Compound & Space group & System & Functional & Remark & Highest Γ-point phonon frequency [1/cm] & measured \\
\hline
PtS₃Se₃Sn₂ & P3m1 & +2.4% [0001] uniaxial strain, lateral dimensions fixed & rVV10 & without LO-TO splitting & 301 & - \\
AlInZr₂ & P4/mmm & biaxial ε_∥ = +0.5%, (100) plane & HISS & without LO-TO splitting & 305 & - \\
AgCl₄Cu₃ & I-42m & biaxial ε_∥ = -0.8%, (001) plane & GFN1-xTB (tight binding) & without LO-TO splitting & 253 & - \\
CaTlSbI4Br2 & C2 & - & PBEsol & without LO-TO splitting & 194 & - \\
HgZn4Te5 & I-4m2 & +1.2% shear strain between [100] and [001] & Stillinger-Weber (force field) & without LO-TO splitting & 276 & - \\
CuIrTi & Cmcm & under an applied pressure of 2.5 GPa & PET-OMAD-S (machine-learned potential) & without LO-TO splitting & 283 & - \\
GaInPSb & Pmm2 & ε_[100] = -1.5%, uniaxial & HSE06 & without LO-TO splitting & 327 & - \\
Au₃RhV₄ & I4/mmm & - & PBEsol & without LO-TO splitting & 256 & - \\
wolframite-type MgWO4 & P2/c & - & PBEsol & without LO-TO splitting & 902 & highest zone-centre phonon 916.8 cm⁻¹ (wolframite, single crystal, Raman scattering) \\
Bi₂O₂Se (bismuth oxyselenide) & I4/mmm & under an applied pressure of 5 GPa & PBEsol & without LO-TO splitting & 458 & - \\
ScHf2NbO8 & I-4 & - & PBEsol & without LO-TO splitting & 780 & - \\
AgBTi & Cmcm & biaxial ε_∥ = +2.4%, (100) plane & PBEsol & without LO-TO splitting & 774 & - \\
KCoO2 & P4/nmm & - & PBEsol & not the ground state; without LO-TO splitting & 749 & - \\
Al₄InN₂P₃ & R3m & biaxial ε_∥ = +2%, (10-10) plane & r2SCAN & without LO-TO splitting & 700 & - \\
InS₃Sc & R3c & in the ScBiS₃ lattice & PBEsol & without LO-TO splitting & 298 & - \\
BrCsF₂ & Pnnm & under an applied pressure of 2 GPa & r2SCAN & without LO-TO splitting & 450 & - \\
CsCl-type PdLi & Pm-3m & - & BEEF-vdW & without LO-TO splitting & 314 & - \\
CdZn4STe4 & I-4 & on the lattice of MgZn4STe4 & PBEsol & without LO-TO splitting & 285 & - \\
HgNiSi₂Y & I-4m2 & - & HSE06 & without LO-TO splitting & 475 & - \\
CNb₂Zn & P6₃/mmc & - & PBEsol & without LO-TO splitting & 670 & - \\
MgSe₂Te₂Zn₃ & P3m1 & - & r²SCAN+D3(BJ) & without LO-TO splitting & 313 & - \\
BrHOSr & P6₃mc & - & LDA & without LO-TO splitting & 3655 & - \\
PSc₄Se₃ & Pm-3m & biaxial ε_∥ = +1%, (111) plane & r2SCAN & without LO-TO splitting & 279 & - \\
GeMgSb₂ & I-42d & under an applied pressure of 1.5 GPa & LDA+SOC & without LO-TO splitting & 273 & - \\